DFT results

| Compound | Symmetry | Case | Method | Remark | Result | measured |
|---|---|---|---|---|---|---|
| tetragonal N3Nb4 | - | - | DFT-PBEsol | - | volume 11.7 Å³ per atom | - |
| BiK3O4 | P-1 | - | DFT-r2SCAN | - | bulk elastic modulus 38 GPa | - |
| AlMoZr | Amm2 | - | DFT-r2SCAN | - | median-to-maximum ratio of the plasma frequencies along the three principal axes 0.99; solar-weighted absorptance of a planar surface 38 %; visible light transmittance of a film 10 nm thick 19 %; Q_LSP (−ε′/ε″) at 633 nm 0.14; reflectivity at 633 nm 61 %; reflectance difference between polarizations at 633 nm 3 points | - |
| Ag2InGaO4 | P-3m1 | wavelength: 355, thickness: 2000, diameter: 80, bias: 5, gap: HSE06, bands: semilocal, hole mobility: 23 | a photodiode's simulation (drift-diffusion from r2SCAN and HSE06, with an input set by hand) | with an input set by hand | photodiode 3 dB bandwidth 2.39 GHz; QE at 355 nm 50 %; bandwidth × quantum efficiency 1.20 GHz; saturation photocurrent density 356.9 A/cm² | - |
| Ge4HfSc(001) | Amm2 | - | DFT-r2SCAN | - | surface energy γ 1.43 J/m² | - |
| Au2TeSe2 | C2/m | - | r2SCAN+rVV10, from the optical spectrum | - | Drude plasma frequency 5.41 eV | - |
| Hf6OSn2(001) | P4/mnc | - | DFT-r2SCAN | - | surface energy γ 1.53 J/m² | - |
| BOs6Pa2(110) | Fm-3m | - | DFT-r2SCAN | - | surface energy γ 2.74 J/m² | - |
| FNbO3Zn | P2_1/m | - | r2SCAN+U | - | net magnetic moment μ 0.00 μB/atom | - |
| CaSbScTe(10-10) | P6_3mc | - | r2SCAN+rVV10 | - | ionization energy 4.67 eV | - |
| Al4LaLu | R-3m | - | r2SCAN+rVV10 | - | E_form -0.53 eV/atom | - |
| hexagonal GST | P-3m1 | - | HSE06+D3 | without spin-orbit coupling | calculated electronic band gap 0.00 eV | optical gap = 0.5 eV (hexagonal) |
| barium zinc oxysulfide | Cmcm | - | DFT-HSE06 | - | calculated electronic band gap 3.41 eV | band gap = 3.9 eV (powder, diffuse reflectance) |
| BiSc2Se | P6_3/mmc | - | DFT-r2SCAN | - | modulus of elasticity in shear 46 GPa; modulus of elasticity in tension 114 GPa | - |
| OsSn | P213 | (211) surface | DFT-r2SCAN | may be polar | surface energy γ 1.22 J/m² | - |
| SrMgNi(PO4)2 | P-1 | - | r2SCAN+U | - | maximum atomic magnetic moment μ_max 1.70 Bohr magnetons; saturation magnetic polarisation Js 0.00 T; lowest energy among non-FM spin configurations, referenced to FM -1 meV per magnetic atom | - |
| dimolybdenum carbide(110) | Pbcn | - | DFT-r2SCAN | - | WF 3.80 eV | Mo2C (phase not stated): work function = 4.74 eV |
| orthorhombic zinc tin nitride | Pna2_1 | - | derived from AMSET without the carriers' screening of phonons (r2SCAN's bands fitted to HSE06's, with spin-orbit coupling), and from the phonons' Boltzmann equation (r2SCAN) | - | dimensionless figure of merit at 900 K, optimised over electron concentration, with the phonon thermal conductivity scaled from 300 K 0.0396 | - |
| Ba2NiO6U | Fm-3m | - | PBEsol, quasi-harmonic to first order | - | direction-averaged linear CTE at room temperature from PBEsol 11.6 ppm/°C; linear thermal expansivity α averaged from 300 K to 1000 K using the PBEsol functional 12.6 ppm/°C; Grüneisen γ (PBEsol, 300 K) 1.75; PBEsol thermal pressure coefficient at room temperature 4.36 MPa/K | - |
| GaTa | Cmmm | - | DFT-r2SCAN | - | volume 16.4 Å³ per atom | - |
| HgK2Se4Sn(100) | I-42m | - | r2SCAN+rVV10 | - | ionization energy 5.88 eV | - |
| In6La5Sr(100) | Immm | - | DFT-r2SCAN | - | surface energy γ 0.81 J/m² | - |
| BiIn4Te3 | I4/mmm | - | r2SCAN+rVV10 | - | width of the energy window where the principal components of Re ε differ in sign 0.00 eV; CIE 1976 a,b chroma 7; L* value 78; redness (a*) -1; b* value -7; minimum plasma frequency over polarization directions 5.85 eV | - |
| In2Rh2Sn | P-3m1 | - | DFT-r2SCAN | - | r2SCAN electron-phonon resistivity at room temperature in the lowest-resistivity direction 9.81 μΩ-cm; r2SCAN electrical resistivity anisotropy ratio (max/min) 1.55; electrical resistivity due to phonon scattering at 77 K, calculated with Ziman's formula and the r2SCAN functional 2.00 μΩ-cm; temperature coefficient of the phonon-limited resistivity at room temperature in r2SCAN 0.352 % per K; Drude momentum relaxation time at room temperature calculated with r²SCAN 15.1 fs; ħω_p (r²SCAN) 5.39 eV | - |
| La2HfO5 | Pnma | - | DFT-HSE06 | - | E_form -3.61 eV/atom | - |
| LT-GePtTi | - | - | AMSET without the carriers' screening of phonons (r2SCAN's bands fitted to HSE06's, with spin-orbit coupling) | - | μh (AMSET, 900 K) 17 cm²/Vs; maximum p-type power factor at 900 K from AMSET 59.8 μW/(cm K²); AMSET-predicted Seebeck coefficient α at nh = 10¹⁹ cm⁻³ and T = 900 K 553 uV/K; p-type zT_max at 900 K for an assumed κ_lat 2.03; hole mobility μh at 900 K along the second-highest-mobility axis (AMSET) 17 cm²/Vs; Fröhlich scattering rate for holes in the pristine material at 900 K 68.2 per ps | - |
| Ba4Bi3O12Sr | Im-3m | - | DFT-r2SCAN | - | rms Fermi velocity 3.95 10⁵ m/s; intraband plasma frequency for a-axis polarisation 1.83 eV; ħω_p,b 1.83 eV; unscreened plasma frequency along c 1.83 eV | - |
| Cl2SiY2 | R-3m | - | r2SCAN+D4 | - | net magnetic moment μ 0.00 μB/atom | - |
| cobalt manganite | I4_1/amd | - | r2SCAN+U, with HSE06's ε∞ | - | static k value 11.0 | - |
| NpPd3 | Pm-3m | - | r2SCAN, with independent particles | - | imaginary part of the film's refractive index at 365 nm 3.33; film n at 365 nm 3.30 | - |
| O5Pb3Ti | P2_1 | - | r2SCAN with the gap of HSE06, with independent particles | - | largest principal static electronic refractive index n(0) 2.25; WDD single-effective-oscillator energy Eo 6.8 eV | - |
| NaAgCd2F6 | Pmc21 | element: Cd | an NMR calculation (GIPAW in r2SCAN-L) | - | Ω(¹¹³Cd) 83.9 ppm | - |